First-principles data

monoclinic Ta2W2MoN5 (space group C2, #5), under 8 GPa
functional: DFT-PBE
density of states within about 0.2 eV of the Fermi level: 0.399 states/eV per atom

monoclinic ZrO2 (space group P21/c)
functional: DFT-HSE06
theoretical smallest direct gap: 5.270 eV
measured: smallest direct gap 5.3 eV (monoclinic, electron energy loss spectroscopy)

ZnAlC (space group F-43m)
functional: PBE+D3
lowest optical phonon at the zone centre (negative if imaginary): 162.2 cm⁻¹

triclinic KMoS2 (space group P-1, #2), +2% [100] uniaxial strain, lateral dimensions fixed
functional: DFT-PBE
remark: doubtful
hole mass (harmonic mean over directions): 2.267 m_e

orthorhombic BiSc2F9 (space group Cmmm, #65)
functional: DFT-PBEsol
volume: 18.5 Å³ per atom

MoS3, sheet, -0.5% biaxial strain in its plane
functional: DFT-HSE06
remark: doubtful: the cell may not be fully relaxed
theoretical band gap: 1.07 eV

monoclinic MgSn5O6 (space group Cm, #8), under 9 GPa
functional: SevenNet-l3i5+D3(BJ) (machine-learned potential)
volume: 14.2 Å³ per atom

hexagonal TaSiC2 (space group P6_3mc, #186), P3m1 configuration, 50% heteroatomic pairs
functional: DFT-r2SCAN
theoretical band gap: 0.00 eV

monoclinic Ge4Se3Te (space group Pm, #6)
functional: HSE06@PBE
theoretical smallest direct gap: 1.204 eV

rock-salt LaP
functional: DFT-PBEsol
remark: without LO-TO splitting
top optical phonon: 166 cm⁻¹

trigonal Pb6Se5Te (space group P3m1, #156)
functional: DFT-r2SCAN
lowest optical phonon at the zone centre (negative if imaginary): 19.43 cm⁻¹

orthorhombic PbSrHf2O6 (space group Pmm2, #25), +0.75% shear deformation between [010] and [100]
functional: DFT-PBE
energy relative to the unstrained cell: 0.198 meV/atom
shear stress: 0.582 GPa

trigonal Hf3V3Al6C10 (space group P-3m1, #164)
functional: SevenNet-l3i5 (machine-learned potential)
shear modulus (Hill average): 122.2 GPa
Young's modulus (Hill average): 304.3 GPa
elastic constant C11: 359.6 GPa
elastic constant C12: 136.3 GPa
elastic constant C13: 110.8 GPa
elastic constant C33: 353.4 GPa

orthorhombic PdAuSn8 (space group C222, #21)
functional: PET-MAD-S 1.6 (machine-learned potential)
energy of formation: -0.06 eV per atom

rhombohedral Ge3Si11 (space group R3m, #160), uniaxial strain ∥ [0001]: -1%
functional: revTPSS
energy relative to the unstrained cell: 1.132 meV/atom
uniaxial stress, positive in tension: -1.722 GPa

tetragonal Al3Sb (space group I4/mmm, #139)
functional: PET-OMat-S (machine-learned potential)
elastic constant C11: 66.26 GPa
elastic constant C12: 74.47 GPa
elastic constant C13: 39.44 GPa
elastic constant C33: 63.31 GPa
elastic constant C44: -1.34 GPa

TiRh (space group R-3m)
functional: DFT-PBEsol
density: 8.403 g/cm³
mean distance to the nearest neighbour: 2.624 Å
lattice constant a: 2.927 Å
lattice constant c: 12.05 Å
shortest distance from Rh to another atom: 2.624 Å
measured: TiRh (phase not stated): density 8.31 g/cm³

triclinic Li4GeO4 (space group P-1, #2), (001) biaxial strain, ε∥ = +2%, ε⊥ = 0
functional: DFT-PBEsol
energy relative to the unstrained cell: 3.402 meV/atom
mean in-plane stress, positive in tension: 3.220 GPa

Si7C3 (space group R3m), +1.5% biaxial strain in the (0001) plane, other dimensions held
functional: MEAM (force field)
energy relative to the unstrained cell: 5.637 meV/atom
mean in-plane stress, positive in tension: 4.243 GPa

rhombohedral Sr2OSe (space group R-3m, #166), at the lattice parameters of Sr2OTe
functional: DFT-PBE
remark: without LO-TO splitting
top optical phonon: 231 cm⁻¹

cubic BaFCl (space group F-43m, #216), under 4 GPa
functional: DFT-PBE
remark: without LO-TO splitting
top optical phonon: 225 cm⁻¹

CoSi (space group Pnma)
functional: MACE-MPA-0 (machine-learned potential)
volume: 11.6 Å³ per atom

orthorhombic NiPtGeSi (space group Pmn2_1, #31)
functional: DFT-r2SCAN
energy of formation: -0.48 eV per atom

PdNi (space group Pmmn)
functional: SevenNet-l3i5 (machine-learned potential)
shear modulus (Hill average): 65.86 GPa
Young's modulus (Hill average): 176.5 GPa
Poisson's ratio (Hill average): 0.340
longitudinal speed of sound in a polycrystal: 5.111 km/s
transverse speed of sound in a polycrystal: 2.518 km/s
elastic Debye temperature: 356.2 K